Simulation summary

Dy2O3 [Ia-3]
functional: HSE06 hybrid DFT
remark: 4f levels left out
theoretical bandgap energy: 5.5 eV
observed: band gap = 4.9 eV (optical edge)

tetragonal ZnGa$_2$SnN$_4$ [I$\bar{4}$]
functional: DD-r²SCANH with spin-orbit coupling
theoretical bandgap energy: 2.2 eV

monoclinic CsGa$_{11}$Sb$_{12}$ [C2]
functional: r²SCAN+rVV10
theoretical bandgap energy: 0.7 eV

orthorhombic Ti$_2$MoC$_3$ [Immm]
functional: r2SCAN meta-GGA
theoretical bandgap energy: 0.0 eV

orthorhombic Ca$_6$FeN$_5$ [Pnma]
functional: r2SCAN meta-GGA
theoretical bandgap energy: 0.4 eV

ScSbSe3 [Pnma]
functional: HSE06 hybrid DFT
theoretical bandgap energy: 1.7 eV

HgCdSe2 [P-4m2]
functional: HSE06 hybrid DFT
theoretical bandgap energy: 0.6 eV

sinoite (Si$_2$ON$_2$)
functional: HSE06 hybrid DFT
theoretical bandgap energy: 6.7 eV

delafossite LaCuO$_2$ [R$\bar{3}$m]
functional: HSE06 hybrid DFT
theoretical bandgap energy: 3.9 eV

rhombohedral ScAlF$_6$ [R$\bar{3}$]
functional: DD-r²SCANH
theoretical bandgap energy: 13.9 eV

orthorhombic Cs$_2$Zn$_3$Se$_4$ [Ibam]
functional: HSE06 hybrid DFT
theoretical bandgap energy: 3.3 eV

CdInSeI [R3m]
functional: HSE06 hybrid DFT
theoretical bandgap energy: 1.6 eV

orthorhombic Cd$_2$InSbTe$_2$ [Imm2]
functional: r²SCAN+rVV10
theoretical bandgap energy: 0.8 eV

orthorhombic Mn$_2$Si$_{13}$C$_{11}$N$_4$ [Cmc2$_1$]
functional: HSE06 hybrid DFT
theoretical bandgap energy: 3.3 eV

Ga2SbP [I-42d]
functional: HSE06 hybrid DFT
theoretical bandgap energy: 1.6 eV

hexagonal Li$_2$S [P6$_3$/mmc]
functional: HSE06+D3
theoretical bandgap energy: 3.9 eV